Computed values

tetragonal ordered In$_{0.2}$Al$_{0.8}$P$_{0.4}$As$_{0.6}$ (I$\bar{4}$m2, #119) by DFT-r2SCAN → harmonic mean of the directional hole effective masses 0.300 m₀, VRH shear modulus G 42.99 GPa, E$_{Hill}$ 108.8 GPa, second-order elastic constant C$_{11}$ 144.3 GPa, second-order elastic constant C$_{12}$ 31.01 GPa
NbPdSi (Pnma), +2.4% biaxial strain in the (010) plane, other dimensions held by DFT-r2SCAN (remark: doubtful) → elastic strain energy 22.41 meV per atom
PbCoF4 (C2/m) by DFT-r2SCAN (remark: doubtful: two programs disagree under PBEsol) → a 5.788 Å, β (conventional cell) 100.5 °
L12 Ni$_3$Pt (Pm$\bar{3}$m, #221), spins ferromagnetic by BLYP+SOC → electronic DOS in a window of about ±0.4 eV centered on the Fermi energy 1.555 states/eV per atom, maximum spin magnetic moment on a single atom 0.574 μB, maximum absolute local orbital moment 0.087 μB
Mg5Se4Te (I4/m) by DFT-HSE06 → calculated direct band gap 2.447 eV, harmonic mean of the directional hole effective masses 0.369 m₀
Co6ZnGe (P4/mmm), spins ferromagnetic by rev-vdW-DF2 → net magnetization 0.98 Bohr magnetons per atom
orthorhombic Al$_3$Ga$_2$P$_8$Sc$_3$ (Cmm2, #35), +1.6% biaxial strain in the (001) plane by DFT-HSE06 → calculated band-gap energy 1.76 eV
cubic FeHfO$_6$Sr$_2$ (Fm$\bar{3}$m, #225) by CHGNet 0.3.0 (machine-learned potential) → average volume per atom 13.0 Å^3/atom
monoclinic C$_5$NbZr$_5$ (C2/m, #12), +0.75% uniaxial strain along [001] by DFT-HSE06 → electronic DOS in a window of about ±0.4 eV centered on the Fermi energy 0.257 states/eV per atom, elastic strain energy 0.915 meV per atom, tension-positive uniaxial stress 2.862 GPa
Sc3CoPt2 (P4/mmm), at 8 GPa by DFT-PBEsol (remark: doubtful) → maximum spin magnetic moment on a single atom 0.423 μB
monoclinic Al$_2$Ti$_2$W (C2/m, #12), -2.4% biaxial strain in the (001) plane by DFT-HSE06 → electronic DOS in a window of about ±0.2 eV centered on the Fermi energy 0.456 states/eV per atom, elastic strain energy 17.55 meV per atom, average in-plane stress (tensile positive) -7.183 GPa
Sc3CoIn3Ge2 (P-62m) by DFT-HSE06 → calculated band-gap energy 0.00 eV
orthorhombic S$_2$Si (Ibam, #72) by HSE06+D3 → a 5.567 Å, lattice constant b 10.17 Å, unit cell dimension c 5.534 Å, theoretical density 1.954 g/cm³, mean NN distance 2.126 Å, distance from sulfur to the closest atom in its first coordination shell 2.126 Å; vs experimental value: a = 5.564 Å (structure determination, on the paper's own axes), density = 2020 kg/m³ (298 K)
tetragonal Br$_6$K$_2$Ti (I4/m, #87) by PET-OMat-S+D3(BJ) (machine-learned potential) → VRH shear modulus G 6.26 GPa, E$_{Hill}$ 16.59 GPa, second-order elastic constant C$_{11}$ 27.87 GPa, second-order elastic constant C$_{12}$ 5.38 GPa, second-order elastic constant C$_{13}$ 13.20 GPa, second-order elastic constant C$_{33}$ 23.73 GPa
Mg4CdSnS6 (P2/m), on the lattice of Mg4CdZnS6 by BLYP → calculated direct band gap 2.076 eV
tetragonal HfO$_{10}$V$_2$W (P4, #75), at 10 GPa by mTASK → calculated band-gap energy 1.48 eV